crystal, space group, system, theory, volume per atom [Å³ per atom], experiment
Na2Ta2Se3S, P3m1, -1% biaxial strain in the (0001) plane, HSE06, 19.1, -
In₄HgTe₃, "Cmmm, orthorhombic", -, PET-OMat-S (machine-learned potential), 31.2, -
Hg7Se5Te2, R3m, -, MACE-MPA-0 (machine-learned potential), 32.8, -
C18H16N2O4, P-1, -, PET-OMat-S+D3(BJ) (machine-learned potential), 9.4, "volume 9.92 Å³/atom (293 K, diffraction)"
Cd₆S₂SeTe₃, "P3m1, trigonal", -1.6% biaxial strain in the (10-10) plane, PBEsol, 29.2, -
NbPd₂Al, "P4/mmm, tetragonal", -, rSCAN, 15.1, -
Cu4Cd3PbBi4, P-43m, -, PBEsol, 22.8, -
Y2PtZn, P4/mmm, -, HSE06, 21.9, -
NiAu, "R3̄m, rhombohedral", -, EAM (force field), 14.3, -
C₂H₄As₄, "Cc, monoclinic", -, rVV10, 16.0, -
LiScRhPt, "F4̄3m, cubic", -, vdW-DF-C09, 14.7, -
Cd6LaSc, P4/mmm, +1.6% biaxial strain in the (001) plane, PET-OMAD-S (machine-learned potential), 22.7, -
delta-TiH2, Fm-3m, +2% uniaxial strain along [110], PBEsol, 7.0, unstrained TiH2 (Fm-3m): volume 7.42 Å³/atom (diffraction)
Cd₂NiC₁₀N₄O₈H₁₄Cl₄, "P1̄, triclinic", -, PBEsol, 12.0, -
Ca3ZnO, Pm-3m, -1% biaxial strain in the (110) plane, LDA, 20.4, -
ZrTaCoNi₃, "Cc, monoclinic", -, PBEsol, 12.9, -
Al₂BNP₂, "Cm, monoclinic", -, r2SCAN, 13.9, -
lanthanum yttrium oxide, "Pm3̄m, cubic", -, PBEsol, 15.5, -
Ta₂W₃Co₄, "P3̄m1, trigonal", -, HSE06, 14.5, -
monoclinic yttrium oxide, -, at 10 GPa, PBEsol, 12.7, Y2O3 (Ia-3) at ambient pressure: volume 14.87 Å³/atom (diffraction)
Ag5Pt2, I4/mmm, -, PBEsol, 16.1, -
YAu₄Mg₂, "I4/mmm, tetragonal", -, r2SCAN, 19.2, -
chalcopyrite ZnGeAs2, I-42d, +3% biaxial strain in the (100) plane, PBEsol, 23.1, unstrained ZnGeAs2 (I-42d): volume 22.40 Å³/atom (diffraction)
cesium iodate, "R3m, rhombohedral", -2.4% biaxial strain in the (0001) plane, BLYP, 22.5, "unstrained CsIO3 (R3m): volume 20.37 Å³/atom (296 K, diffraction)"
AgAlSnO₄, "I4̄, tetragonal", -, PBEsol, 15.6, -
Tl4F3Br, Pmmm, -, HSE06, 27.1, -
Ba2BiTaO6, C2/m, -, PET-MAD-S 1.6 (machine-learned potential), 15.7, -
AgIrS₂, "P3̄m1, trigonal", -, r2SCAN+D3(BJ), 17.2, -
Sc₅CoGa₄, "P4/mmm, tetragonal", -2% biaxial strain in the (001) plane, SevenNet-0 (machine-learned potential), 18.6, -
MoSnPt₃Se₁₀, "P3m1, trigonal", -, rVV10, 22.9, -
CAsF₅N₂OS₂, "P2₁/c, monoclinic", -, r2SCAN+D3(BJ), 14.1, volume 14.87 Å³/atom (diffraction)
Cs2Rb2HgSb2, R-3m, +2% biaxial strain in the (0001) plane, r2SCAN, 54.6, -